| Crystal | Space group | Case | Functional | Average volume per atom [Å^3/atom] | observed |
|---|---|---|---|---|---|
| GeCdZnO3 | P3m1 | - | GGA-PBEsol | 14.4 | - |
| Zr3Si3N8 | Pm | - | GGA-PBEsol | 13.5 | - |
| KCdSb | P6_3mc | - | DFT-LDA | 36.6 | - |
| CoNiSi2As2 | R3m | - | DFT-LDA | 14.0 | - |
| GeSi3O8 | P3 | - | PET-OMat-S+D3(BJ) (machine-learned potential) | 16.1 | - |
| Sr2TiMoO6 | Fm-3m | - | SevenNet-l3i5 (machine-learned potential) | 12.9 | - |
| Hf3P2S3 | P-62m | under biaxial strain of -4.5% in the (0001) plane | PET-MAD-S 1.6 (machine-learned potential) | 17.9 | - |
| Li4NH | I41/a | -1% biaxial strain in the (100) plane | MACE-MPA-0 (machine-learned potential) | 9.8 | unstrained Li4NH (I41/a): volume 9.79 Å³/atom (293 K, diffraction) |
| PtNiSi | P6_3/mmc | at p = 10 GPa | PET-OMAD-S (machine-learned potential) | 11.9 | - |
| CsSnBrI2 perovskite | P4/mmm | - | r²SCAN | 45.5 | - |
| ordered Mg0.75Zn0.25O | P4/mmm | - | PET-OMat-S+D3(BJ) (machine-learned potential) | 9.5 | - |
| CsRbZrCl6 | F-43m | -0.8% strain applied along the [110] axis | GGA-PBE | 33.0 | - |